{"formula": "CsCl-type LiHg", "sg": "Pm-3m, No. 221", "xc": "PBEsol", "remark": "without LO-TO splitting", "top optical phonon [cm⁻¹]": 275}
{"formula": "TaRuRhCu", "sg": "P4mm, No. 99", "xc": "rev-vdW-DF2", "density of states within about 0.2 eV of the Fermi level [states/eV per atom]": 0.442, "mean Fermi velocity [10⁵ m/s]": 3.897}
{"formula": "rock-salt SnAs", "sg": "Fm-3m", "xc": "r2SCAN", "resistivity at 300 K [μΩ cm]": 9.4, "experimental value": "resistivity 50 μΩ cm (298 K)"}
{"formula": "Hg4TeS3", "sg": "P-43m, No. 215", "xc": "LDA", "volume [Å³ per atom]": 26.7}
{"formula": "ThCr2Si2-type LaPd2As2", "xc": "r2SCAN", "density of states within about 0.2 eV of the Fermi level [states/eV per atom]": 0.303}
{"formula": "LuB2", "sg": "P6/mmm", "case": "on the lattice of MgB2", "xc": "r2SCAN", "resistivity from phonons at 300 K (in the basal plane) [μΩ cm]": 6.387, "resistivity from phonons at 300 K (along c) [μΩ cm]": 7.594, "electron-phonon coupling constant λ": 0.329, "electrons' mean free path at 300 K [nm]": 16.11}
{"formula": "rock-salt ScN", "case": "-3.6% isotropic strain within the (001) plane", "xc": "LAK", "theoretical smallest direct gap [eV]": 1.306, "experimental value": "unstrained ScN (rock-salt, Fm-3m): smallest direct gap 2.1 eV"}
{"formula": "ZnSiN2", "sg": "R-3m", "xc": "PBEsol", "lattice constant a [Å]": 2.818, "lattice constant c [Å]": 14.88, "density [g/cm³]": 5.912, "mean distance to the nearest neighbour [Å]": 1.984, "shortest distance from Si to its first shell of neighbours [Å]": 1.915, "longest distance from Si to its first shell of neighbours [Å]": 1.915}
{"formula": "Cd3PbF8", "sg": "Pm-3m", "xc": "PBEsol", "longitudinal speed of sound in a polycrystal [km/s]": 4.437, "transverse speed of sound in a polycrystal [km/s]": 1.967, "elastic Debye temperature [K]": 274.3}
{"formula": "beta-SiC", "xc": "PET-OMAD-S (machine-learned potential)", "bulk modulus [GPa]": 213, "experimental value": "bulk modulus 224 GPa (β (cubic))"}
{"formula": "NaInF2", "sg": "R-3m, No. 166", "xc": "PBEsol", "shear modulus (Hill average) [GPa]": 19.85, "Young's modulus (Hill average) [GPa]": 52.53, "elastic constant C11 [GPa]": 58.76, "elastic constant C12 [GPa]": 34.92, "elastic constant C13 [GPa]": 29.89, "elastic constant C33 [GPa]": 178.8}
{"formula": "B2NP", "sg": "P-4m2", "case": "-0.5% uniaxial strain along [001]", "xc": "HSE06@PBE", "theoretical band gap [eV]": 1.35}
{"formula": "TiSiC2", "sg": "P3m1, No. 156", "xc": "WC", "theoretical smallest direct gap [eV]": 1.025}
{"formula": "SrGaSnH", "sg": "P3m1", "xc": "HSE06@PBE", "theoretical band gap [eV]": 0.91}
{"formula": "NaCl-type BaSe", "xc": "GW (G₀W₀@PBEsol)", "theoretical smallest direct gap [eV]": 3.275, "experimental value": "smallest direct gap 3.66 eV (NaCl type, single crystal, 2 K, direct gap at X point)"}
{"formula": "TiTaVC2", "sg": "R3m, No. 160", "xc": "PBEsol", "resistivity times mean free path, ρλ (along c) [10⁻¹⁶ Ω m²]": 20.59}
{"formula": "Heusler HfPd2Al", "sg": "Fm-3m, No. 225", "case": "at 8 GPa", "xc": "LDA", "density of states within about 0.2 eV of the Fermi level [states/eV per atom]": 0.571, "mean Fermi velocity [10⁵ m/s]": 4.627}
{"formula": "ZrSi2", "sg": "Fddd, No. 70", "case": "constrained to the TiSi2 lattice", "xc": "PBEsol", "electron-phonon coupling constant λ": 0.310, "electrons' mean free path at 300 K [nm]": 14.17}
{"formula": "GaAlSb2", "sg": "P-4m2, No. 115", "xc": "PBEsol", "lattice constant a [Å]": 4.347, "lattice constant c [Å]": 6.134, "density [g/cm³]": 4.874, "mean distance to the nearest neighbour [Å]": 2.657}
{"formula": "stishovite (SiO2)", "sg": "P42/mnm, No. 136", "xc": "PBEsol", "bulk modulus [GPa]": 294, "experimental value": "bulk modulus 313 GPa (stishovite (rutile type), fitted with K' = 1.7)"}
{"formula": "ZrPtGe", "sg": "F-43m, No. 216", "case": "-3% axial strain in the [110] direction", "xc": "PW91", "volume [Å³ per atom]": 19.8, "experimental value": "unstrained ZrPtGe (Pnma): volume 16.91 Å³/atom (295 K, diffraction)"}
{"formula": "rock-salt RbF", "sg": "Fm-3m, No. 225", "case": "at 2 GPa", "xc": "PBEsol", "mean electron mass [electron masses]": 0.45}
{"formula": "RuIrGeV", "sg": "P4mm, No. 99", "xc": "MACE-MPA-0 (machine-learned potential)", "bulk modulus [GPa]": 232}
{"formula": "TiRu2Ga", "sg": "P4/mmm, No. 123", "xc": "PET-OMat-S (machine-learned potential)", "shear modulus (Hill average) [GPa]": 89.17, "Young's modulus (Hill average) [GPa]": 233.1, "elastic constant C11 [GPa]": 299.6, "elastic constant C12 [GPa]": 163.8, "elastic constant C13 [GPa]": 140.3, "elastic constant C33 [GPa]": 326.9}